formula	space group	system	observed	theory	remark	result
GaN(10−10) + 1 O + 3 H (structure 216417)	-	-	-	r2SCAN	-	energy from the start -0.17 eV
Tl2O	R-3m	-	-	rev-vdW-DF2	-	net moment 0.00 μB/atom
Eu2NF2	P4/nmm	-	-	r2SCAN	the magnetic order is undecided	largest atomic moment 6.54 μB; magnetisation 2.03 T; size of the spin polarisation at Fermi level 100 %; lead of parallel spins over the best other order 1 meV per magnetic atom
2H-CdI2	P-3m1	(0001) surface	-	r2SCAN+D4	-	ionization energy 6.63 eV
cubic Pb3CdF8	Pm-3m	-	-	r2SCAN	-	energy of formation -2.53 eV/atom
tetragonal Bi2O2Se (001) surface	I4/mmm	-	-	r2SCAN+rVV10	may be polar	surface energy 1.67 J/m2
tetragonal LaOBr	P4/nmm	-	volume = 21.31 Å³/atom (diffraction)	r2SCAN+D3	-	volume 21.3 Å³/atom
Sr2CuO2Br	R-3m	-	-	DD-r2SCANH with spin-orbit coupling	-	excess of the least direct gap over the band gap by DD-r2SCANH 0.06 eV
hexagonal BaCuBi	P6_3/mmc	-	-	r2SCAN+rVV10	-	density 7.50 g/cm³; energy above competing phases 62 meV/atom; cohesive energy 3.64 eV/atom; states at Fermi level 0.04 per eV per atom
trigonal LaAcTh4	P3m1	-	-	r2SCAN+rVV10	-	density 10.63 g/cm³; cohesive energy 5.53 eV/atom; states at Fermi level 1.311 per eV per atom
orthorhombic Na3TbCl6	Pca2_1	-	-	r2SCAN	4f levels left out	calculated least direct gap 5.77 eV
tetragonal Sr5La7Cu12O36	P-42m	-	-	r2SCAN	-	net moment 0.00 μB/atom
tetragonal Na2BaSiTe4	I-42m	-	-	r2SCAN+rVV10	-	density 4.69 g/cm³; energy above competing phases 8 meV/atom; cohesive energy 3.44 eV/atom
orthorhombic Sr3O(CO4)	Pnma	-	-	r2SCAN	-	volume 13.5 Å³/atom
MoS2: monolayer MoS2 with 1 Cl, 1 N and 1 H added, and 1 S removed, structure d38a99	-	-	-	PBEsol	-	energy from the start -1.36 eV
tetragonal KLiTe	P4/nmm	-	-	an optimally tuned hybrid with spin-orbit coupling	-	calculated band gap 4.17 eV